PBE predicts that AuInSe2 in P3m1 (remark: doubtful) has a lattice constant c of 7.271 angstrom.
PBEsol gives Cd3ZnSe4 in Cm (+2% biaxial strain in the (010) plane, other dimensions held) a me* of 0.05 m_0.
PET-OMAD-S (machine-learned potential) gives Br3CsI3RbTi in C2 a volume per atom of 36.4 Å³ per atom.
vdW-DF-C09 gives GeSi4Sn3 in Cmm2 an average DOS within approximately ±0.2 eV of the Fermi level of 0.033 states/eV per atom.
SevenNet-l3i5 (machine-learned potential) predicts that zinc sulphide in P63mc (+3% biaxial strain in the (0001) plane) has a volume per atom of 21.1 Å³ per atom. In experiments on unstrained ZnS (8-layer polytype, P63mc), the volume is 19.71 Å³/atom (diffraction).
PBEsol predicts that HfN3NbTi in Imm2 (+3% shear strain between [010] and [100]) has a mean nearest-neighbour distance of 2.156 angstrom, a minimum first-shell coordination distance d_min of Hf of 2.168 angstrom and a longest Hf bond length in the first coordination shell of 2.200 angstrom.
PBE gives Co4PSn in P-6m2 (at 8 GPa) an average DOS within approximately ±0.2 eV of the Fermi level of 0.968 states/eV per atom, a near-EF spin polarization of 2.97 % and a maximum local spin moment of 0.149 Bohr magnetons.
GW (G₀W₀@PBE) gives AlTaO4 in P-4m2 a computed band gap of 4.55 eV.
BLYP+D3 gives Mg2O3Zn in P63/mmc (remark: doubtful: it includes the strain energy of another functional's geometry) a heat of formation of -2.59 eV atom⁻¹.
PBE predicts that Ni2TeO6 in P42/mnm has a ρ of 6.129 g/cm^3, a mean nearest-neighbour distance of 1.935 angstrom, a unit cell dimension a of 4.520 angstrom, a lattice constant c of 9.045 angstrom and a mean distance between the nickel site and the 6 closest atoms of 1.936 angstrom.
LAK gives InBN2 in P3m1 a me* of 0.20 m_0.
MACE-MPA-0 (machine-learned potential) predicts that BeTeO4 in I-4 has a modulus of rigidity (Hill average) of 19.64 GPa, a polycrystalline Young's modulus (Hill) of 47.47 GPa, a single-crystal elastic constant C11 of 60.39 GPa, a single-crystal elastic constant C12 of -10.35 GPa, a single-crystal elastic constant C13 of 25.96 GPa and a single-crystal elastic constant C33 of 60.04 GPa.
r2SCAN predicts that Ba2O6PaY in Fm-3m has a computed band gap of 3.92 eV.
HSE06 gives HfMoO8V2 in Cmmm a maximum local spin moment of 1.515 Bohr magnetons.
MACE-MPA-0 (machine-learned potential) gives AlAsIrPt in Pmn21 (remark: without LO-TO splitting) a top zone-centre optical mode of 301 cm⁻¹.
r2SCAN gives B3 beryllium sulphide a me* of 0.36 m_0.
GLLB-SC predicts that ScInBi2O6 in R3 has a computed smallest direct gap of 5.307 eV.
PET-OMat-S (machine-learned potential) predicts that Al2PAs in P3m1 has a modulus of rigidity (Hill average) of 43.17 GPa, a polycrystalline Young's modulus (Hill) of 108.5 GPa, a single-crystal elastic constant C11 of 139.1 GPa, a single-crystal elastic constant C12 of 45.60 GPa, a single-crystal elastic constant C13 of 36.76 GPa and a single-crystal elastic constant C33 of 150.4 GPa.
PET-OMat-S (machine-learned potential) gives GePd4Si3 in Pm a lowest optical-branch frequency at the BZ center (negative for an imaginary mode) of 81.74 cm⁻¹.
PBE+U predicts that Mn2Ru2O7 in Fd-3m has a heat of formation of -1.65 eV atom⁻¹.
PBE predicts that zinc-blende InSb in F-43m has a K0 of 37 GPa. Measurements on InSb (F-43m) find a bulk modulus of 46 GPa (zincblende).
PET-MAD-S 1.6 (machine-learned potential) predicts that BeSeTeZn in P3m1 has a single-crystal elastic constant C44 of 28.08 GPa, a Poisson's ratio (Voigt–Reuss–Hill average) of 0.265, a longitudinal wave speed cL in a polycrystal of 4.367 km s⁻¹, a S-wave velocity of the polycrystalline material of 2.468 km s⁻¹ and an elastic Debye temperature θD of 287.9 K.
PBEsol predicts that Cd2F6Hg in P-3m1 (-1.5% biaxial strain in the (0001) plane) has a me* of 0.38 m_0.
PBE predicts that Ni in Fm-3m has a single-crystal elastic constant C12 of 161.6 GPa, a single-crystal elastic constant C44 of 131.9 GPa and a maximum local spin moment of 0.658 Bohr magnetons. Measurements on it find a C12 of 154.9 GPa (fcc, 298 K), a C44 of 124.7 GPa (fcc) and an ordered moment of 0.62 μB (for Ni, neutron scattering).
PBE+D3(BJ) gives Hg3Sb in Pmmm (at 2 GPa) a computed band gap of 0.00 eV.
revTPSS gives NbRb3Se4 in I-42m (remark: doubtful) a direction-averaged hole mass mh (harmonic mean) of 3.153 m_0.
CHGNet 0.3.0 (machine-learned potential) gives rock-salt magnesium sulphide in Fm-3m a volume per atom of 17.9 Å³ per atom. Measurements on it find a volume of 17.61 Å³/atom (diffraction).
r2SCAN predicts that PbS2Sb in P63/mmc (remark: doubtful) has an average DOS within approximately ±0.2 eV of the Fermi level of 0.286 states/eV per atom.
GW (G₀W₀@PBE) predicts that lead(II) fluoride in Fm-3m (+2.4% biaxial strain in the (001) plane) has a computed band gap of 6.07 eV. In the lab, unstrained PbF2 (Fm-3m) shows a band gap of 5.84 eV (298 K, reflectance).
GLLB-SC predicts that BaO6PbZr2 in Amm2 (-2% biaxial strain in the (100) plane) (remark: doubtful) has a direction-averaged hole mass mh (harmonic mean) of 1.099 m_0.
PBE predicts that Fe9Sn4Y in I4/mcm has a maximum local spin moment of 2.420 Bohr magnetons.
r2SCAN gives HgS2Zn in P63mc (at 4.5 GPa) a volume per atom of 21.3 Å³ per atom.